Simulation summary

HSE06+SOC gives an Al substitutional on Cd in Cs₃CdBr₅ (space group #140) (1/4 substitution) a computed maximum gap around the Fermi energy of 3.208 eV, a computed HOMO-LUMO gap of 0.733 eV, a total magnetization of the cell of 0.999 μ_B, a maximum atom-resolved spin moment of 0.278 μ_B and a maximum on-site orbital magnetic moment (absolute value) of 0.001 μ_B.

DFT-HSE06 gives BaRuO₄F (space group #12) a computed maximum gap around the Fermi energy of 2.322 eV, a computed HOMO-LUMO gap of 0.106 eV and a maximum atom-resolved spin moment of 0.485 μ_B.

HISS+SOC predicts that ordered CdSnAs₁.₅Sb₀.₅ (space group #5) has a computed maximum gap around the Fermi energy of 0.269 eV and a computed HOMO-LUMO gap of 0.269 eV.

DFT-r2SCAN gives Rh substituting for Ta in M'-YTaO4 (space group P2/c) (1 in 4) a computed maximum gap around the Fermi energy of 1.147 eV and a computed HOMO-LUMO gap of 0.298 eV. When YTaO4 (P2/c) is measured, the optical gap is 5.1 eV (at an unstated temperature, from absorption and luminescence, on a powder).

DFT-PBEsol gives Cs₄Cu₂SbBi (space group #38) a computed maximum gap around the Fermi energy of 1.058 eV and a computed HOMO-LUMO gap of 1.058 eV.

DFT-HSE06 predicts that TiS₂ (titanium(IV) sulfide) (space group #141) has a computed maximum gap around the Fermi energy of 0.228 eV and a computed HOMO-LUMO gap of 0.228 eV. As measured, TiS2 (C6 (CdI2 type), P-3m1) has an optical gap of 0.7 eV (298 K, near-stoichiometric, slightly Ti-rich).

DFT-r2SCAN predicts that ordered Mg₀.₄Cd₀.₆Se (space group #119) has a computed maximum gap around the Fermi energy of 1.797 eV and a computed HOMO-LUMO gap of 1.797 eV.

DFT-HSE06 predicts that LaSc₃O₆ (space group #146) has a computed maximum gap around the Fermi energy of 6.062 eV and a computed HOMO-LUMO gap of 6.062 eV.

DSH predicts that H substituting for O in HfGeO4 (space group I41/a) (1 in 16) has a computed maximum gap around the Fermi energy of 3.440 eV, a computed HOMO-LUMO gap of 2.282 eV, a total magnetization of the cell of 1 μ_B and a maximum atom-resolved spin moment of 0.340 μ_B.

DFT-HSE06 gives a neutral S interstitial in Hg3Zn5SSe7 (space group Pm) (32-atom cell) a computed maximum gap around the Fermi energy of 1.275 eV and a computed HOMO-LUMO gap of 1.275 eV.

DFT-PBEsol gives In₃Zn₂Ga₁₀P₁₅ (space group #1) (short dopant–dopant distance) a computed maximum gap around the Fermi energy of 1.439 eV and a computed HOMO-LUMO gap of 0.000 eV.

revM06 gives a neutral native Cl interstitial in AgTaCl₆ (space group #148) (supercell of 32 atoms) (remark: doubtful) a computed maximum gap around the Fermi energy of 2.249 eV.

TASK predicts that Cd₂Zn₅S₇ (space group #160) has a computed maximum gap around the Fermi energy of 3.027 eV and a computed HOMO-LUMO gap of 3.027 eV.

HSE06+SOC predicts that neutral interstitial H in LiCl (lithium chloride) (space group #194) (supercell of 48 atoms) (remark: doubtful) has a computed maximum gap around the Fermi energy of 3.507 eV. Measurements on undoped LiCl (NaCl structure, Fm-3m) find a band gap of 9.4 eV.

revPBE0 gives CaMgAsO₄F (space group #15) a computed maximum gap around the Fermi energy of 7.197 eV and a computed HOMO-LUMO gap of 7.197 eV.

HSE12 predicts that a S substitutional on As (next to 2 B) in In₂GaBAs₄ (space group #25) (1/16 substitution) has a computed maximum gap around the Fermi energy of 0.301 eV, a computed HOMO-LUMO gap of 0.203 eV, a total magnetization of the cell of 1 μ_B and a maximum atom-resolved spin moment of 0.332 μ_B.

GW (G0W0@HSE06) gives a Zn substitutional on Hg (site 1 of 2) in BeHg₆Te₇ (space group #146) (1/12 substitution) a computed maximum gap around the Fermi energy of 0.553 eV and a computed HOMO-LUMO gap of 0.553 eV.

DFT-HSE06 predicts that a Ca substitutional on vanadium (5-fold site) in V₂O₅ (vanadium(V) oxide) (space group #2) (1/8 substitution) (remark: doubtful: the moment doesn't fit the electron count, so bands are partly filled on this k-mesh) has a computed maximum gap around the Fermi energy of 1.722 eV, a computed HOMO-LUMO gap of 0.000 eV, a total magnetization of the cell of 2 μ_B and a maximum atom-resolved spin moment of 1.121 μ_B. When undoped V2O5 (Pmmn) is measured, the band gap is 2.35 eV.

r2SCAN+rVV10 predicts that a Lu substitutional on Y in YTeBr (space group #59) (1/8 substitution) has a computed maximum gap around the Fermi energy of 1.564 eV and a computed HOMO-LUMO gap of 1.564 eV.

DFT-r2SCAN predicts that a Te substitutional on Ta in trirutile nickel tantalate (1/8 substitution) (remark: doubtful: the moment doesn't fit the electron count, so bands are partly filled on this k-mesh) has a computed maximum gap around the Fermi energy of 1.217 eV and a computed HOMO-LUMO gap of 0.000 eV.

rVV10 gives CdZn5S5Se (space group Cm) a computed maximum gap around the Fermi energy of 1.179 eV and a computed HOMO-LUMO gap of 1.179 eV.

DFT-HSE06 predicts that K₂H₂MnOF₅ (space group #11) (remark: not the ground state; doubtful) has a computed maximum gap around the Fermi energy of 3.238 eV.

r2SCAN0 predicts that a Cl substitutional on Br (3-fold site) in Li₂CaBr₄ (space group #12) (1/20 substitution) has a computed maximum gap around the Fermi energy of 7.074 eV and a computed HOMO-LUMO gap of 7.074 eV.

DD-RSH-CAM gives a neutral Cd vacancy (site 2 of 4) in ordered CdS₀.₇₅Te₀.₂₅ (space group #6) (supercell of 32 atoms) (remark: doubtful: the moment doesn't fit the electron count, so bands are partly filled on this k-mesh) a computed maximum gap around the Fermi energy of 1.403 eV, a computed HOMO-LUMO gap of 0.000 eV, a total magnetization of the cell of 1.25 μ_B and a maximum atom-resolved spin moment of 0.169 μ_B.